LaIr3GeSi [P-6m2] by GGA-PBE => V/N 17.6 Å³/atom
K3NaMnCl6 [R-3c], spins alternating (0001) planes by LDA => V/N 23.5 Å³/atom; vs experiment: K3NaMnCl6 (R-3c): volume 26.80 Å³/atom (diffraction)
LiMg2Tl [Fm-3m] by PET-OMat-S (machine-learned potential) => V/N 21.3 Å³/atom; vs experiment: volume 19.97 Å³/atom (diffraction)
In5AlP5As [P3m1], +1.6% uniaxial strain along [1-100] by GFN1-xTB (tight binding) => V/N 25.9 Å³/atom
Co2Si [P63/mmc] by PET-OMat-S (machine-learned potential) => V/N 10.7 Å³/atom; vs experiment: Co2Si (Pnma): volume 10.89 Å³/atom (diffraction)
ZrSi3C2Ge2 [R3m], at 5 GPa by PET-OMAD-S (machine-learned potential) => V/N 14.3 Å³/atom
AlScO3 [P3m1] by MACE-MPA-0 (machine-learned potential) => V/N 11.7 Å³/atom; vs experiment: AlScO3 (Pnma): volume 9.30 Å³/atom (293 K, diffraction)
NiAs-type MoN [P63/mmc] by GGA-PBE => V/N 10.0 Å³/atom; vs experiment: MoN (P63mc): volume 10.01 Å³/atom (diffraction)
Ta2NbMoC4 [C2/m], -1.5% biaxial strain in the (100) plane by MACE-MPA-0 (machine-learned potential) => V/N 11.0 Å³/atom
beta-lithium gallium oxide by MACE-MPA-0 (machine-learned potential) => V/N 11.3 Å³/atom; vs experiment: volume 10.75 Å³/atom (diffraction)
Ba2SbI [P4/mmm], +0.8% biaxial strain in the (001) plane by PET-OMAD-S (machine-learned potential) => V/N 43.1 Å³/atom
SrCu2Ga [R-3m], -1% uniaxial strain along [0001] by r²SCAN => V/N 20.6 Å³/atom; vs experiment: unstrained SrCu2Ga (R-3m): volume 20.96 Å³/atom (diffraction)
MgCuZn [Imma], -0.8% biaxial strain in the (001) plane by PET-MAD-S 1.6 (machine-learned potential) => V/N 14.6 Å³/atom
CoPd [P4/mmm] by GGA-PBE => V/N 13.3 Å³/atom
SnGeO2 [P4/nmm], -0.8% biaxial strain in the (001) plane by r²SCAN+rVV10 => V/N 15.2 Å³/atom
Ti3Nb3Al2C4 [P-3m1] by SevenNet-l3i5 (machine-learned potential) => V/N 13.3 Å³/atom
AlIn3Sb2As2 [Pm] by PET-OMAD-S (machine-learned potential) => V/N 29.9 Å³/atom
InGa2AlO6 [R3], R3 order with 77% unlike pairs by PET-OMAD-S (machine-learned potential) => V/N 10.1 Å³/atom
P2Se5 [Fdd2] by PBE+D3(BJ) => V/N 27.2 Å³/atom; vs experiment: P2Se5 (P21/c): volume 26.97 Å³/atom (295 K, diffraction)
wurtzite indium(III) arsenide [P6_3mc], -3% biaxial strain in the (0001) plane by GFN1-xTB (tight binding) => V/N 27.1 Å³/atom; vs experiment: unstrained InAs (F-43m): volume 27.79 Å³/atom (diffraction)
CoPt2NiAl4 [I4mm], -2% biaxial strain in the (001) plane by GGA-PBEsol => V/N 13.0 Å³/atom
CuZr [Cm] by EAM (force field) (remark: doubtful: it relaxed to a cell whose proportions differ from the given one's by over 8%) => V/N 18.2 Å³/atom
B20 NiSi [P213], +1.6% biaxial strain in the (001) plane by LDA => V/N 10.9 Å³/atom; vs experiment: unstrained NiSi (Pnma): volume 12.15 Å³/atom (diffraction)
TiSnAs2Se2 [Imm2] by MACE-MPA-0 (machine-learned potential) => V/N 22.8 Å³/atom
Sc3Co5B2 [P4/mbm] by GGA-PBE => V/N 12.0 Å³/atom
EuCu4P12 [Im-3] by PBE+U => V/N 16.2 Å³/atom
spinel-type Fe2AlO4, -1.5% biaxial strain in the (111) plane by GGA-PBEsol => V/N 9.9 Å³/atom
RhCuAl4 [P4/mmm] by PET-OMat-S (machine-learned potential) => V/N 16.7 Å³/atom
ScB5N6 [Amm2] by PBE+D3(BJ) => V/N 10.0 Å³/atom
Ag3CuNi2Sn2 [P-4m2], +0.8% uniaxial strain along [100] by GGA-PBE => V/N 16.3 Å³/atom
InGaTe2 [P6_3mc] by LDA => V/N 31.2 Å³/atom
HoB2 [P6/mmm] by r²SCAN => V/N 11.9 Å³/atom; vs experiment: volume 11.85 Å³/atom (diffraction)